With SevenNet-0 (machine-learned potential), we obtain for trigonal TiNbMoN3 (P3m1) a lowest optical phonon at the zone centre (negative if imaginary) of 88.25 cm⁻¹.
Calculations on L12 AuCu3 (Pm-3m) (+3% uniaxial strain along [001], other dimensions held) with r2SCAN yield a density of states within about 0.2 eV of the Fermi level of 0.297 states/eV per atom, a mean Fermi velocity of 8.838 10⁵ m/s, an energy relative to the unstrained cell of 5.999 meV/atom and a uniaxial stress, positive in tension of 5.514 GPa.
With MACE-MPA-0 (machine-learned potential), we obtain for PdTe2 (P-3m1) a volume of 25 Å³ per atom. In the lab, it shows a volume of 23.90 Å³/atom (113 K, diffraction).
With PBEsol, we obtain for trigonal CoPdNi (P3m1) ((11-20) biaxial strain, ε = -1.5%) a strain normal to the (11-20) plane of 1.307 %.
With PBE, we obtain for rhombohedral Ce2SnPbO6 (R3) (remark: doubtful: it includes the strain energy of another functional's geometry) an energy of formation of -2.4 eV per atom.
Calculations on Zr4C3N (R-3m) with PBE yield a computed band gap of 0.0 eV.
Calculations on trigonal In2Al4N5Sb (P3m1) ((0001) biaxial strain, ε = -2%) with rev-vdW-DF2 yield a lattice constant a of 3.142 Å, a lattice constant c of 19.81 Å, a density of 5.191 g/cm³, a mean distance to the nearest neighbour of 2.017 Å, a shortest distance from Sb to its first shell of neighbours of 2.755 Å and a longest distance from Sb to its first shell of neighbours of 2.755 Å.
With AM05, we obtain for w-boron nitride a computed smallest direct gap of 8.159 eV. In the lab, BN (hexagonal (layered), P63/mmc) shows a smallest direct gap of 6.42 eV (film, 300 K, photocurrent excitation spectroscopy).
Calculations on monoclinic ordered PbS0.75Se0.25 (P2/c) with PBEsol (remark: doubtful: it includes the strain energy of another functional's geometry) yield an energy relative to the I4/mmm order of -3.299 meV/atom.
Calculations on L11 PtPd with r2SCAN (remark: doubtful) yield a density of states within about 0.4 eV of the Fermi level of 1.530 states/eV per atom.
With PBEsol, we obtain for a 2D form of platinum(IV) sulfide (PtS2) a lowest optical phonon at the zone centre (negative if imaginary) of 298.3 cm⁻¹.
Calculations on monoclinic K2Sb4S7 (C2/c) with PET-OMAD-S (machine-learned potential) yield an energy of formation of -0.6 eV per atom.
With HSE06@PBE, we obtain for trigonal ordered Ga0.75Al0.25As (P3m1) a computed band gap of 1.4 eV. In the lab, Ga0.75Al0.25As (alloy, F-43m) shows a band gap of 1.81 eV (film, 300 K, direct, reflectivity).
With optB88-vdW, we obtain for hcp elemental iron a volume of 10 Å³ per atom. In the lab, Fe (Im-3m) shows a volume of 11.76 Å³/atom (298 K, diffraction).
Calculations on monoclinic Ti4FeS8 (C2/m) (pressurized to 5 GPa) with GFN1-xTB (tight binding) (remark: doubtful: it relaxed to a cell whose proportions differ from the given one's by over 8%) yield a density of states within about 0.4 eV of the Fermi level of 1.697 states/eV per atom.
With PBEsol, we obtain for SrAl2ZrO6 (Imm2) (on the lattice of BaAl2ZrO6) a mean distance to the nearest neighbour of 1.990 Å and a mean distance from the Sr site to its 12 nearest neighbours of 2.723 Å.
With PBEsol, we obtain for Bi3AlN4 (P-43m) a density of states within about 0.2 eV of the Fermi level of 0.389 states/eV per atom.
With HSE03, we obtain for hexagonal ZrVS4 (P-6m2) ((0001) biaxial strain, ε = -0.5%) a net moment of 0.2 μB per atom.
Calculations on cubic CaHoPd2 (Fm-3m) ((001) biaxial strain, ε = +1.5%) with PET-OMat-S (machine-learned potential) (remark: not the ground state) yield an energy relative to the unstrained cell of 3.426 meV/atom and a mean in-plane stress, positive in tension of 1.694 GPa.
With PBE, we obtain for tetragonal Sr2HfRuO6 (P4/mmm) an energy of formation of -2.5 eV per atom.
Calculations on rhombohedral rhodium(III) fluoride (RhF3) (R-3c) with RPBE (remark: doubtful) yield a mean electron mass of 7.57 electron masses.
Calculations on Al2PBi (P3m1) (+2.4% biaxial strain in the (11-20) plane) with PBEsol yield a strain normal to the (11-20) plane of -1.609 %.
With GFN1-xTB (tight binding), we obtain for rhombohedral ordered Ge0.25Si0.75 (R3m) ((0001) biaxial strain, ε = +1.2%) an energy relative to the unstrained cell of 3.346 meV/atom and a mean in-plane stress, positive in tension of 1.944 GPa.
Calculations on CaMgMo2Se8 (I-4) with AM05 (remark: doubtful: it includes the strain energy of another functional's geometry) yield an energy of formation of -0.5 eV per atom.